Calculated properties

Q: What does DFT (PBE) give for Na3CuI4 (space group R-3m) (at 1.5 GPa)?
A: The atomic volume is 29.5 Å³ per atom.

Task: estimate the PBE+D3(BJ) result for VPtS₄ (space group P2/m, no. 10) (at 2 gigapascals).
Answer: atomic volume 16.7 Å³ per atom

Task: estimate the GFN1-xTB (tight binding) result for B2NAs (space group P-4m2).
Answer: atomic volume 9.6 Å³ per atom

Task: estimate the PET-OMAD-S (machine-learned potential) result for ZrNbSi₂ (space group Pmmm, no. 47) (at 10 gigapascals).
Answer: atomic volume 15.4 Å³ per atom

Task: estimate the rigid-ion Morse (force field) result for MgZnO₂ (space group P3m1, no. 156) (-1% equibiaxial strain in (0001)).
Answer: atomic volume 11.8 Å³ per atom

Q: What does DFT (PBE) give for LaCeCu₂Sn₂ (space group P3̄m1, no. 164) (+3% equibiaxial strain in (112̄0))?
A: The atomic volume is 25.4 Å³ per atom.

Q: What does rigid-ion Morse (force field) give for BaSr2Ti2SnO9 (space group P3m1) (+3% biaxial strain in the (11-20) plane)?
A: The atomic volume is 13.3 Å³ per atom.

Q: What does rigid-ion Morse (force field) give for ZnGeO3 (space group C2/c) (+2.4% uniaxial strain along [001])?
A: The atomic volume is 13.5 Å³ per atom.

Q: What does r2SCAN+D3(BJ) give for TiZrS4 (space group P-3m1) (-2.4% biaxial strain in the (0001) plane)?
A: The atomic volume is 20.1 Å³ per atom.

Q: What does PET-OMat-S (machine-learned potential) give for silver bismuth selenide (space group P4/mmm, no. 123)?
A: The atomic volume is 25.5 Å³ per atom.
Measurements on AgBiSe2 (R-3m) find a volume of 24.77 Å³/atom (diffraction).

Q: What does DFT (PBEsol) give for B2 IrAl (space group Pm-3m)?
A: The atomic volume is 13.4 Å³ per atom.

Task: estimate the rigid-ion Morse (force field) result for MgZnSn₂O₆ (space group R3, no. 146) (-2.4% equibiaxial strain in (0001)).
Answer: atomic volume 11.0 Å³ per atom

Task: estimate the PET-OMat-S (machine-learned potential) result for K₄PbP₂ (space group R3̄m, no. 166).
Answer: atomic volume 39.2 Å³ per atom

Task: estimate the rev-vdW-DF2 result for PbSnO₂ (space group P4mm, no. 99).
Answer: atomic volume 19.0 Å³ per atom

Task: estimate the PET-OMat-S (machine-learned potential) result for GeSi₅N₈ (space group Pm, no. 6) (uniaxial [100] strain of -2%).
Answer: atomic volume 10.8 Å³ per atom

Q: What does DFT (PBE) give for Si₄GeC₃ (space group P4̄3m, no. 215) (uniaxial [111] strain of -0.5%)?
A: The atomic volume is 12.9 Å³ per atom.

Task: estimate the DFT (PBEsol) result for IrRhCu₆ (space group P6̄m2, no. 187) (+0.8% equibiaxial strain in (0001)).
Answer: atomic volume 12.2 Å³ per atom

Task: estimate the DFT (r2SCAN) result for D023 zirconium trialuminide (at 8 gigapascals).
Answer: atomic volume 16.1 Å³ per atom
When ZrAl3 (I4/mmm) at ambient pressure is measured, the volume is 17.26 Å³/atom (diffraction).

Task: estimate the DFT-LDA result for TiZr₂O₆ (space group Immm, no. 71) (at 2.5 gigapascals).
Answer: atomic volume 10.0 Å³ per atom

Q: What does DFT (PBE) give for BaPt₂S₃ (space group P4₁2₁2, no. 92) (+0.8% equibiaxial strain in (001))?
A: The atomic volume is 24.6 Å³ per atom.
Experiment gives unstrained BaPt2S3 (P41212) a volume of 23.55 Å³/atom (diffraction).

Q: What does DFT (PBEsol) give for B2 AuCd (space group Pm3̄m, no. 221) (+0.8% equibiaxial strain in (001))?
A: The atomic volume is 18.3 Å³ per atom.
In experiments on unstrained AuCd (Pm-3m), the volume is 18.30 Å³/atom (diffraction).

Q: What does DFT-LDA give for Al3B5As8 (space group Cm)?
A: The atomic volume is 16.9 Å³ per atom.

Q: What does MACE-MPA-0 (machine-learned potential) give for Ru2GeSi (space group Pmc21)?
A: The atomic volume is 14.4 Å³ per atom.

Task: estimate the DFT (PBE) result for wurtzite BeTe (space group P63mc).
Answer: atomic volume 22.7 Å³ per atom

Q: What does RPBE give for MgSiNSb (space group P3m1) (+2% uniaxial strain along [0001])?
A: The atomic volume is 21.0 Å³ per atom.

Q: What does PET-OMat-S (machine-learned potential) give for MnTi₂HfO₆ (space group R3, no. 146)?
A: The atomic volume is 11.5 Å³ per atom.

Task: estimate the DFT (PBEsol) result for Sn₅OSe₄ (space group I4/mmm, no. 139).
Answer: atomic volume 24.4 Å³ per atom

Task: estimate the DFT-LDA result for GeBiSbSe4 (space group I-4m2) (at 4 GPa).
Answer: atomic volume 24.8 Å³ per atom

Q: What does CHGNet 0.3.0 (machine-learned potential) give for Pt₂GeSi (space group P2₁/m, no. 11) (-0.5% equibiaxial strain in (001)) (remark: doubtful: it relaxed to a cell whose proportions differ from the given one's by over 8%)?
A: The atomic volume is 16.6 Å³ per atom.

Q: What does SevenNet-l3i5 (machine-learned potential) give for TaSiC2 (space group P-4m2)?
A: The atomic volume is 12.4 Å³ per atom.

Q: What does RPBE give for lithium iron nitride (space group Ibam, no. 72) (at 12 gigapascals) (remark: doubtful)?
A: The atomic volume is 8.4 Å³ per atom.

Task: estimate the PW91 result for LiBO2 (space group P21/c).
Answer: atomic volume 9.7 Å³ per atom
As measured, LiBO2 (P21/c) has a volume of 9.26 Å³/atom (diffraction).